DFT results

Compound, Space group, Case, Functional, Volume [Å³ per atom], measured
ZnV2O6 (zinc metavanadate), "C2, #5", uniaxial [100] strain of -1%, PET-OMat-S (machine-learned potential), 14.4, unstrained ZnV2O6 (C2): volume = 11.07 Å³/atom (diffraction)
HfNiAgAl, F-43m, -, r²SCAN, 15.6, -